compound; symmetry; system; method; remark; result; lab value
Sn3Si4Ge7; R3m; R3m chemical order, 14% hetero-pairs; GGA-PBEsol; -; relative energy taking the R3m atomic ordering with 29% unlike-species pairs as zero -0.467 meV atom⁻¹; -
KYS2; R-3m; at 2 GPa; GGA-PBEsol; -; calculated direct band gap 2.848 eV; -
delta-Al3Pd2; -; -; vdW-DF-cx; doubtful: it includes the strain energy of another functional's geometry; formation energy per atom -0.7 eV atom⁻¹; -
ferroelectric NbLiO3; R3c; ε_biax = +3% in the (0001) plane, all other strains zero; HSE06@PBE; -; calculated direct band gap 5.348 eV; unstrained NbLiO3 (R3c): smallest direct gap = 3.9 eV (single crystal, 298 K, direct transition)
rock-salt HfN; Fm-3m; -; GGA-PBE; -; "density of states N(E) averaged over approximately E_F ± 0.2 eV 0.310 states/eV per atom; Fermi velocity averaged over the Fermi surface 10.70 10⁵ m/s; arithmetic mean of the Voigt and Reuss shear moduli 158.9 GPa; polycrystalline Young's modulus (Hill) 399.0 GPa; C11 592.9 GPa; C12 111.1 GPa"; shear modulus = 202 GPa (cubic), Young's modulus = 411 GPa (rock salt), C11 = 679 GPa (rock salt), C12 = 119 GPa (295 K, neutron scattering)
zirconium titanium vanadium silicide (ZrTi2VSi8); Pmm2; -; DFT-LDA; -; density of states N(E) averaged over approximately E_F ± 0.4 eV 0.408 states/eV per atom; -
ordered Ta0.2Nb0.8N; C2/m; -; GGA-PBE; -; atomic volume 11 Å³/atom; -
magnesium zinc oxide (Mg3Zn4O7); R3m; ε_biax = +2% in the (11-20) plane, all other strains zero; SevenNet-l3i5 (machine-learned potential); -; "total energy per atom referenced to zero strain 8.555 meV atom⁻¹; avg. in-plane stress (+ = tension) 5.351 GPa"; -
platinum cobalt silicide (PtCo3Si4); R3; -; GGA-PBEsol; -; "density ρ 8.791 g/cm3; mean NN distance 2.340 angstrom; a 6.343 angstrom; c 7.876 angstrom; avg. NN distance at the Pt site (13 neighbors) 2.609 angstrom"; -
Ge5Si7; Cm; -; HSE; -; calculated direct band gap 1.226 eV; -
intermetallic AgCu2Ga; P4/mmm; biaxially strained by +3% in the (001) plane; MACE-MPA-0 (machine-learned potential); doubtful: it relaxed to a cell whose proportions differ from the given one's by over 8%; "total energy per atom referenced to zero strain 4.088 meV atom⁻¹; avg. in-plane stress (+ = tension) 1.639 GPa"; -
GeSe; -; two-dimensional structure, uniaxially strained by +3% along a shortest lattice vector; GGA-PBEsol; -; in-plane lateral strain -1.914 %; -
cesium tungsten oxide (CsW3O9); P6/mmm; under an applied pressure of 10 GPa; GGA-PBEsol; -; density of states N(E) averaged over approximately E_F ± 0.4 eV 0.114 states/eV per atom; -
BaMnPSb; I4/mmm; -; GGA-PBEsol; -; atomic volume 25 Å³/atom; -
ZrPtS4; P2/m; +3% uniaxial strain along [010], other dimensions held; vdW-DF-C09; -; calculated direct band gap 0.791 eV; -
ordered MgS0.875Se0.125; P3m1; uniaxially strained by +0.5% along [0001]; GGA-PBEsol; -; CBM effective mass 0.24 m_0; -
cubic InAs; F-43m; biaxially strained by -3% in the (001) plane; SCAN; without LO-TO splitting; ω_max(Γ) 221 1/cm; unstrained InAs (F-43m): highest zone-centre phonon = 217 cm⁻¹ (at room temperature, by Raman scattering)
cadmium mercury zinc sulfide (CdHg2Zn2S5); Imm2; biaxially strained by +1.5% in the (010) plane; Stillinger-Weber (force field); -; "total energy per atom referenced to zero strain 3.842 meV atom⁻¹; avg. in-plane stress (+ = tension) 1.793 GPa"; -
HfZrTi2O8; C2/m; -; GGA-PBE; doubtful: it includes the strain energy of another functional's geometry; formation energy per atom -3.1 eV atom⁻¹; -
Zn2AsBr; R3m; +2.25% axial strain along [11-20] at fixed cross-section; DFT-LDA; -; "total energy per atom referenced to zero strain 3.311 meV atom⁻¹; tension-positive uniaxial stress 2.029 GPa"; -
Ce2ZrO6; P-3m1; -; SevenNet-0 (machine-learned potential); -; formation energy per atom -3.4 eV atom⁻¹; -
w-BN; P63mc; at 2 GPa; GW (G0W0 from PBE); -; calculated direct band gap 10.20 eV; BN (hexagonal (layered), P63/mmc): smallest direct gap = 6.42 eV (film, 300 K, photocurrent excitation spectroscopy)
molybdenum niobium nitride (Mo3NbN4); Pm-3m; -; WC; -; "C11 641.3 GPa; C12 202.3 GPa; C44 -4.00 GPa"; -
ordered Ga0.5Al0.5N; P3m1; -; PET-MAD-S 1.6 (machine-learned potential); without LO-TO splitting; ω_max(Γ) 712 1/cm; -